First-principles data

γ-CsPbI3 in #62
functional: r²SCANh
volume: 48.7 Å³ per atom
lab value: volume = 44.39 Å³/atom (293 K, diffraction)

K2WO4 in #12
functional: HSE06+D3
volume: 17.7 Å³ per atom
lab value: volume = 18.36 Å³/atom (diffraction)